{"formula": "Ga7N3P3As", "sg": "Imm2", "xc": "DFT (r2SCAN)", "theoretical band-gap energy [eV]": 0.2}
{"formula": "ordered Hf0.75Zr0.25S2", "sg": "No. 47", "xc": "DFT (PBEsol)", "theoretical band-gap energy [eV]": 0.0}
{"formula": "ferruccite (NaBF4)", "sg": "Cmcm", "case": "+1.2% uniaxial strain along [001]", "xc": "DFT (PBEsol)", "εs": 4}
{"formula": "In7GaSe4S4", "sg": "P3m1", "xc": "TPSS", "theoretical minimum direct band gap [eV]": 0.749}
{"formula": "NiTa3W2", "sg": "No. 8", "xc": "r2SCAN+rVV10", "ΔHf [eV atom⁻¹]": 0.2}
{"formula": "Ta6W5Nb", "sg": "Immm", "case": "-1.5% biaxial strain in the (001) plane", "xc": "vdW-DF", "DOS near EF (about ±0.4 eV) [states/eV per atom]": 0.830}
{"formula": "TiV2Cr", "sg": "Fm-3m", "xc": "DFT (PBEsol)", "DOS near EF (about ±0.2 eV) [states/eV per atom]": 1.663, "⟨vF⟩ [10⁵ m/s]": 3.542, "G_Hill [GPa]": 32.95, "Young's modulus E in the Hill approximation [GPa]": 93.38, "elastic stiffness c11 [GPa]": 275.9, "elastic stiffness c12 [GPa]": 142.8}
{"formula": "MgNb2O6", "sg": "P-31m", "case": "on the lattice of MgV2O6", "xc": "HSE12", "theoretical minimum direct band gap [eV]": 5.278, "experimental value": "unstrained MgNb2O6 (Pbcn): optical gap 4.2 eV (single crystal, 15 K, optical absorption edge)"}